DFT results

ordered BSe0.5S0.5 (Cm)
functional: HSE06+D3
E_f: -0.4 eV/atom

Pt2GaGe (P2_1/m)
functional: r2SCAN
E_f: -0.6 eV/atom

CsKPbSnBr2Cl4 (P-1)
functional: r²SCAN+rVV10
E_f: -1.6 eV/atom

L12 LaSn3 (Pm-3m)
functional: r2SCAN
E_f: -0.6 eV/atom
experimental value: formation enthalpy -242.8 kJ/mol (powder, direct calorimetry)

KVN2 (C2/c)
functional: r2SCAN
E_f: -0.9 eV/atom

Y4Hf5N10 (C2/m)
functional: r2SCAN
E_f: -2.0 eV/atom

Ba4La2Fe3GaO12F2 (Pmma)
functional: r²SCAN+U
E_f: -2.9 eV/atom

TiGe2O6 (Pbcn)
functional: r2SCAN
E_f: -2.3 eV/atom

Ru3GaGeAs (Amm2)
functional: r2SCAN
E_f: -0.2 eV/atom

AlGeTe (R-3m)
functional: r²SCAN+rVV10
E_f: -0.3 eV/atom

Co4Ge (P2_13)
functional: r2SCAN
E_f: 0.1 eV/atom

Hf4TiTe4 (I4/m)
functional: r2SCAN
E_f: -0.7 eV/atom

ScNiPd4Pt8 (P-1)
functional: r2SCAN
E_f: -0.3 eV/atom

CsPr5Ru9Ir3Si10Bi2 (Pmm2)
functional: r2SCAN
E_f: -0.8 eV/atom

Pd3Pb3Bi4 (Fmmm)
functional: r²SCAN+rVV10
E_f: -0.2 eV/atom

MnGeF8 (C2/m)
functional: r²SCAN+rVV10
E_f: -2.6 eV/atom

Li3Ag2AuGa4Al2O12 (C2/m)
functional: r2SCAN
E_f: -2.0 eV/atom

cubic NaMgF3
functional: r2SCAN
E_f: -3.5 eV/atom
experimental value: NaMgF3 (Pnma): formation enthalpy -1716 kJ/mol (298 K)

PdTi9O20 (I-4)
functional: r2SCAN
E_f: -3.0 eV/atom

Pd2PtB (Pnma)
functional: r2SCAN
E_f: -0.2 eV/atom

CrTa2Re2O15 (C2)
functional: r²SCAN+rVV10
E_f: -2.1 eV/atom

PbGaF7 (Imma)
functional: r2SCAN
E_f: -2.4 eV/atom

chalcopyrite CuInS2 (I-42d)
functional: r²SCAN+rVV10
E_f: -0.6 eV/atom
experimental value: formation enthalpy -222 kJ/mol (give or take 0.034, from 902 to 1,110 K, by Knudsen-cell mass spectrometry)

CdF2·2H2O (C222_1)
functional: r²SCAN+D4
E_f: -1.5 eV/atom